δ′-LiAl3 (Pm-3m), (111) surface, 9.3 Å film by DFT-PBEsol -> WF 4.06 eV
In3AsSb2(100) surface (I-4m2), film thickness 9.2 Å by PET-OMat-S (machine-learned potential) -> surface energy γ 0.37 J/m^2
hcp Mg (P63/mmc), Li substituting for Mg, 1 in 36 by SevenNet-l3i5 (machine-learned potential) -> ΔE_sub -0.09 eV
LiSbS2 (P21/m) by DFT-PBE -> ΔHf -0.66 eV per atom
SnGe7 (Pmm2), substitutional As impurity at the Sn site (As_Sn), on 1 of 4 sublattice sites by DFT-PBE -> a 4.143 angstrom, cell parameter along the b axis 8.307 angstrom, cell length c 5.877 angstrom, average bond length at the dopant site (4 nearest neighbors) 2.559 angstrom, relative change in volume per atom -0.393 %
HfGeSi4N8 (Pm) by SCAN -> theoretical band gap Eg 3.26 eV
Li6SbBi (R-3m), substitutional Ge impurity at the Bi site (Ge_Bi), -0.5% biaxial strain in the (0001) plane (cubic {111}), 1 in 4 substituted by r2SCAN+rVV10 (remark: doubtful: the moment doesn't fit the electron count, so bands are partly filled on this k-mesh) -> cell spin magnetic moment 0.595 μB, maximum atom-resolved spin moment 0.097 μB
InGaN2 (Pmc21), (010) surface, 17.5 Å film by DFT-PBEsol -> theoretical direct band gap 0.482 eV; vs experiment: In0.5Ga0.5N (alloy, wurtzite, P63mc): band gap 1.75 eV (film, 295 K, optical absorption)
LiRuGa2(110) surface (Fm-3m), film thickness 4.3 Å by DFT-PBE -> average DOS within approximately ±0.2 eV of the Fermi level 0.562 states/eV per atom
B2 ZnAu (Pm-3m), neutral Zn vacancy, 32-atom cell by DFT (r2SCAN) -> mean outward displacement of first-shell atoms from the defect site -0.044 angstrom, maximum host-atom displacement 0.044 angstrom
NiSi2P3 (Imm2) by PET-OMat-S (machine-learned potential) -> volume 17.4 Å³/atom
CoCuAl2 (P4/mmm), neutral Al on the Cu site (Al_Cu), vs. pure elements, 32 atoms/cell by DFT (r2SCAN) (remark: doubtful: it includes the strain energy of another functional's geometry) -> ΔEf 0.86 eV
3R-TaS2, two-dimensional structure, 1L by PBE+D3(BJ) -> average nearest-neighbour interatomic distance 2.474 angstrom, thickness d from the bottommost to the topmost atom 3.140 angstrom, a 3.311 angstrom
Bi2Sb2Se3Te3 (C2/m), two-dimensional structure, 2L by PBE+D3 -> EA 4.69 eV
CoFe, thin (001)-oriented layer, approx. thickness: 8 Å, orientation: {110} (parent cubic basis) by DFT-PBEsol -> average DOS within approximately ±0.2 eV of the Fermi level 1.386 states/eV per atom, spin polarization near the Fermi level -72.61 %, maximum atom-resolved spin moment 2.578 μB
AgCuS (Cmcm), (010) surface, 13.5 Å film by DFT-PBEsol -> surface energy γ 0.42 J/m^2